Ca4Bi2O9 in P-3c1 by a fit to the RPA's screening (on r2SCAN's bands) → screening parameter μ 1.36 Å⁻¹
Sr5Cd3 in I4/mcm by r2SCAN → shear modulus 8 GPa, Young's modulus E 21 GPa
Li2Ba5W3O15 in P63mc by r2SCAN+rVV10 → bulk modulus B 106 GPa
AgInSnSe4 in I-4 by r2SCAN+rVV10 → theoretical band gap 1.06 eV; vs expt.: AgInSnSe4 (tetragonal): band gap = 0.94 eV
In2TeSe in P-6m2 by r2SCAN → V/N 34.0 A^3/atom
Li3BiSiO5(010) slab in Pna21 by r2SCAN → IP 4.83 eV
Ti4AlGe7 in I-4m2, (001) surface by r2SCAN → surface formation energy 1.24 J m-2
zinc-blende BeTe by r2SCAN, without spin-orbit coupling, at 300 K → conduction-band density of states effective mass 1.07 m_0, hole density-of-states effective mass 1.40 m_0
Li2Tl2SnTe4 in Fmm2 by r2SCAN+rVV10 → V/N 30.3 A^3/atom
corundum-type Mg4Nb2O9 by HSE06 → enthalpy of formation -2.84 eV atom⁻¹; vs expt.: formation enthalpy = -4424 kJ/mol (powder, DSC heat of reaction of MgO with Nb2O5)
Cd3TeSe2 in Cc by r2SCAN+rVV10 → shear modulus 14 GPa, Young's modulus E 39 GPa
FeCoGe4 in Cmmm by r2SCAN → max. atomic moment 0.82 μ_B, net magnetization 0.12 T, absolute spin polarisation at the Fermi level 98 %, energy gain of the FM state over the most stable alternative spin configuration 11 meV per magnetic atom
Ca12Ag5In in Immm by r2SCAN → bulk modulus B 28 GPa
NaH8BC4O4 in C2/c by r2SCAN+rVV10 → shear modulus 7 GPa, Young's modulus E 19 GPa
Mg2CdS3 in Cc by r2SCAN+rVV10, without spin-orbit coupling, over all directions → electron band mass 0.27 m_0
AlAsO3(0001) slab in R-3 by band alignment in G0W0 (on r2SCAN's bands) → G0W0 ionization potential of the most stable surface 7.60 eV, G0W0 electron affinity 1.14 eV
Hf3Ti2Ge3 in P63/mcm, (0001) surface by PBEsol → surface formation energy 2.13 J m-2
PtTh4Te4 in C2/m by r2SCAN → volumetric mass density 8.82 g/cm3, E_compound − E_competing phases -4 meV/atom, cohesive energy 5.65 eV atom⁻¹, D(EF) 0.39 per eV per atom
Nd2BeSb4 in P-4m2 by r2SCAN+rVV10 → enthalpy of formation -0.84 eV atom⁻¹
Y3MnB7 in Cmcm by r2SCAN → volumetric mass density 5.23 g/cm3, E_compound − E_competing phases -13 meV/atom, cohesive energy 5.99 eV atom⁻¹, D(EF) 0.20 per eV per atom
ZrVO4 in P2/c by r2SCAN+rVV10 → electron band mass 2.93 m_0
chalcopyrite ZnSiAs2 by HSE06 → theoretical Eg^dir 1.79 eV, bandgap calculated with spin–orbit coupling (SOC) 1.72 eV, volumetric mass density 4.66 g/cm3, E_compound − E_competing phases -92 meV/atom; vs expt.: smallest direct gap = 2.13 eV (chalcopyrite, 298 K), band gap = 1.7 eV (chalcopyrite, 300 K, direct), density = 4.7 g/cm³ (chalcopyrite)
Sc4SbTe3 in P63/mmc by r2SCAN+rVV10 → Wulff-shape surface energy Σγ_hkl A_hkl/ΣA_hkl 0.91 J m-2, relative area of the most exposed facet family in the Wulff construction 42 %, ECS flatness 1, particle elongation (Gibbs–Wulff construction) 1.19, sphericity of the Wulff shape 0.94, formation energy ΔEf for a 5 nm crystallite -1.144 eV atom⁻¹
NiGeTeO6(0001) slab in P312 by r2SCAN (remark: may be polar) → surface formation energy 1.83 J m-2
Co7Ni3 in Amm2, Cu_i defect by r2SCAN (remark: with one Co atom pushed out of its site, with the framework broken) → binding energy of an extra copper atom to the host lattice -4.16 eV
Ca2InN in P63/mmc by r2SCAN → enthalpy of formation -0.78 eV atom⁻¹
Fe3GaSi2 in P-3m1 by PBEsol → shear modulus 129 GPa, Young's modulus E 330 GPa
Ti35Sn in P-6m2 by r2SCAN → volumetric mass density 4.76 g/cm3, E_compound − E_competing phases 33 meV/atom, cohesive energy 4.66 eV atom⁻¹, D(EF) 0.92 per eV per atom
Ta24Mo24C24F in P2/m, no spin by r2SCAN → V/N 13.1 A^3/atom
La5Ta2O12(11-2) slab in C2/m by r2SCAN → IP 2.33 eV
Sb2OSe2 in C2/m by r2SCAN+rVV10 → enthalpy of formation -0.67 eV atom⁻¹
CrPd5PtTe2 in I4mm by r2SCAN → max. atomic moment 3.46 μ_B, net magnetization 0.00 T, absolute spin polarisation at the Fermi level 0.00 %, energy gain of the FM state over the most stable alternative spin configuration -70 meV per magnetic atom